Calculated properties

With r2SCAN+D3(BJ)-ATM, we obtain for Cd_{Na} (site 1 of 2) in Na3PaF8 in I4/mmm, tetragonal (1 in 6) a calculated widest band gap in the vicinity of the Fermi level of 4.833 eV and a calculated energy gap between occupied and unoccupied states of 0.000 eV. With HSE06+D3(BJ)-ATM, we obtain for a neutral O vacancy (site 3 of 5) in SrTiGeO5 in P21/c (32-atom cell) a calculated widest band gap in the vicinity of the Fermi level of 3.427 eV and a calculated energy gap between occupied and unoccupied states of 3.427 eV. As measured, undoped PbSe0.5Te0.5 (alloy, Fm-3m) has a band gap of 0.3 eV (300 K, optical gap). Calculations on Pb_{Se}⁰ (site 2 of 3) in ordered PbSe0.5Te0.5 in P1, triclinic (24-atom cell) with PBE0 (remark: doubtful: the run may have ended in a false, metastable or unconverged electronic or spin state) yield a calculated widest band gap in the vicinity of the Fermi level of 0.222 eV, a calculated energy gap between occupied and unoccupied states of 0.000 eV, a cell spin magnetic moment of 0.000 Bohr magnetons and a maximum atom-resolved spin moment of 0.000 Bohr magnetons. Calculations on v_{In}⁰ in wolframite InNbO4 (24-atom cell) with HSE06@PBE yield a calculated widest band gap in the vicinity of the Fermi level of 2.920 eV, a calculated energy gap between occupied and unoccupied states of 1.480 eV, a cell spin magnetic moment of 2.999 Bohr magnetons and a maximum atom-resolved spin moment of 0.681 Bohr magnetons. With PBEsol, we obtain for v_{O}⁰ (next to 3 Ga and 1 Mg) in ordered Mg0.5Cd0.5Ga2O4 in F-43m, cubic (28-atom cell) a calculated widest band gap in the vicinity of the Fermi level of 0.906 eV and a calculated energy gap between occupied and unoccupied states of 0.906 eV. With HSEsol, we obtain for I substituting for Se (site 1 of 2) in Zn3SSe2 in P63mc (25% I) a calculated widest band gap in the vicinity of the Fermi level of 1.196 eV and a calculated energy gap between occupied and unoccupied states of 0.000 eV. With HSE06, we obtain for a neutral Se vacancy in Zr2S3Se in P3m1 (24-atom cell) (remark: doubtful: the moment doesn't fit the electron count, so bands are partly filled on this k-mesh) a calculated widest band gap in the vicinity of the Fermi level of 0.618 eV, a calculated energy gap between occupied and unoccupied states of 0.000 eV, a cell spin magnetic moment of 1.5 Bohr magnetons and a maximum atom-resolved spin moment of 0.212 Bohr magnetons. In the lab, Li2O (Fm-3m) shows an optical gap of 6.6 eV (optical absorption). Calculations on Li2O in Fm-3m, cubic with PBE yield a calculated widest band gap in the vicinity of the Fermi level of 4.900 eV and a calculated energy gap between occupied and unoccupied states of 4.900 eV. Calculations on ScInGaAlS6 in R3, rhombohedral with WC yield a calculated widest band gap in the vicinity of the Fermi level of 1.117 eV and a calculated energy gap between occupied and unoccupied states of 1.117 eV. With PBEsol, we obtain for v_{Si}⁰ in ordered Ge0.5Si0.5O2 in C2, monoclinic (36-atom cell) a calculated widest band gap in the vicinity of the Fermi level of 1.456 eV and a calculated energy gap between occupied and unoccupied states of 0.460 eV. Calculations on v_{Se}⁰ in a sheet of GaSe (36-atom cell) with PBEsol yield a calculated widest band gap in the vicinity of the Fermi level of 0.897 eV and a calculated energy gap between occupied and unoccupied states of 0.897 eV. Calculations on Ge_{Sn}⁰ in ordered Sn0.5Ge0.5S0.5Te0.5 in R3m, rhombohedral (28-atom cell) with r2SCAN+rVV10 yield a calculated widest band gap in the vicinity of the Fermi level of 0.526 eV and a calculated energy gap between occupied and unoccupied states of 0.526 eV.